Calculated properties

compound; symmetry; system; theory; remark; result; experiment
orthorhombic titanium molybdenum nitride (TiMoN2); Amm2, no. 38; -; PBEsol; -; average volume per atom 9.6 A^3/atom; -
orthorhombic Co3 Hf1 In3 Ir3 Lu2; Imm2, no. 44; -; PBEsol; not the ground state; theoretical band-gap energy 0.00 eV; -
tetragonal Ag2 Au1 Te4 Ti1 Tl1; P-42m, no. 111; -; TPSS; -; formation energy from the elements -0.23 eV per atom; -
zinc blende AlP; F-43m, no. 216; -2.4% biaxial strain in the (111) plane; TPSS; -; theoretical minimum direct band gap 3.540 eV; unstrained AlP (zincblende, F-43m): smallest direct gap = 3.63 eV (at zone centre, extrapolated to 0 K)
rhombohedral lutetium indium sulfide (Lu3InS6); R3, no. 146; -; PBEsol; -; θ_D from elastic constants 251.4 K; -
tetragonal intermetallic Rh3Sn; I4/mmm, no. 139; -3% biaxial strain in the (100) plane, other dimensions held; r2SCAN+SOC; -; "density of states within about 0.2 eV of the Fermi energy 1.194 states/eV per atom; average electron speed at the Fermi level 2.135 10⁵ m/s"; -
tetragonal intermetallic PdAu2In; P4/mmm, no. 123; -; PBEsol; -; "density of states within about 0.2 eV of the Fermi energy 0.444 states/eV per atom; average electron speed at the Fermi level 6.830 10⁵ m/s; modulus of rigidity (Hill average) 30.26 GPa; Hill Young's modulus E_H 85.25 GPa; single-crystal elastic constant C11 181.8 GPa; single-crystal elastic constant C12 145.1 GPa"; -
monoclinic lutetium aluminum oxide (LuAlO3); P21/m, no. 11; -; PBEsol; without LO-TO splitting; ω_max(Γ) 748 cm-1; -
K2NaH2F; Cm; +2.4% biaxial strain in the (001) plane; GW (G0W0 from r2SCAN); -; theoretical band-gap energy 6.01 eV; -
rhombohedral Sb2 Se2 Te1; R3m, no. 160; -; HSE06; -; theoretical minimum direct band gap 0.610 eV; -
tetragonal intermetallic Mg5CdPt4Au2; I4/mmm, no. 139; at 10 GPa; OFR2; -; theoretical band-gap energy 0.00 eV; -
tetragonal intermetallic WMoSn; I4/mmm, no. 139; at 4.5 GPa; SevenNet-0 (machine-learned potential); -; lowest ω_opt(Γ) (< 0 if imaginary) 19.17 cm-1; -
Ta3Mo5; P-4m2; -; r²SCAN; -; average volume per atom 16.4 A^3/atom; -
YNi2Ga; P63/mmc; -; LAK; -; density of states within about 0.2 eV of the Fermi energy 0.570 states/eV per atom; -
TaInF6; Fm-3m; -; r²SCAN; -; formation energy from the elements -3.10 eV per atom; -
trigonal sodium scandium cadmium chloride (NaScCdCl6); P3, no. 143; -; SevenNet-l3i5 (machine-learned potential); doubtful: the cell is unstable against strain in DFT; "single-crystal elastic constant C11 17.60 GPa; single-crystal elastic constant C12 24.22 GPa; single-crystal elastic constant C13 16.80 GPa; single-crystal elastic constant C33 92.24 GPa; single-crystal elastic constant C44 10.68 GPa"; -
trigonal zinc sulfide (ZnS); P3m1, no. 156; +2% biaxial strain in the (10-10) plane, other dimensions held; PBEsol; without LO-TO splitting; ω_max(Γ) 323 cm-1; unstrained ZnS (F-43m): highest zone-centre phonon = 276.9 cm⁻¹ (inelastic neutron scattering at room temperature)
B2 CoFe; Pm-3m, no. 221; +2.4% biaxial strain in the (110) plane, other dimensions held; HISS; -; "density of states within about 0.2 eV of the Fermi energy 0.128 states/eV per atom; spin polarization near E_F 78.30 %; maximum site-projected spin moment 3.441 μ_B; energy difference ΔE with respect to the unstrained lattice 17.63 meV per atom; half-trace of the in-plane stress tensor (compression negative) 9.441 GPa"; unstrained CoFe (Pm-3m): ordered moment = 2.9 μB (for Fe, ordered alloy, neutron diffraction and magnetometer)
tetragonal C1 Ge1 Si2; I-42d, no. 122; -1.5% biaxial strain in the (001) plane; r²SCAN; -; "unit cell dimension a 4.896 Å; lattice parameter c 9.750 Å; crystallographic density D_x 4.001 g cm⁻³; nearest-neighbor distance averaged over all atoms 2.037 Å; minimum first-shell distance around Ge 2.335 Å; first-shell Ge bond distance (max.) 2.335 Å"; -
orthorhombic Ag1 H2 I4 Rb1; I222, no. 23; -; vdW-DF3-opt2; -; average volume per atom 33.0 A^3/atom; -
trigonal lanthanum zirconium gold germanide (LaZrAu2Ge2); P-3m1, no. 164; -; HSE06; without LO-TO splitting; ω_max(Γ) 198 cm-1; -
orthorhombic intermetallic Ta5WLi4; Cmmm, no. 65; -; r2SCAN+D3(BJ); -; average volume per atom 16.7 A^3/atom; -
hexagonal intermetallic Ti2Sn; P63/mmc, no. 194; -; PET-OMat-S (machine-learned potential); -; lowest ω_opt(Γ) (< 0 if imaginary) 48.38 cm-1; -
orthorhombic CsPbBr3; -; -; DD-r2SCANH; -; theoretical minimum direct band gap 4.898 eV; -